First-principles data

CaC2 (calcium carbide) in I4/mmm
functional: HSE06 hybrid DFT
volume per atom: 16 Å^3/atom
experiment: CaC2 (P-1): volume = 16.32 Å³/atom (diffraction)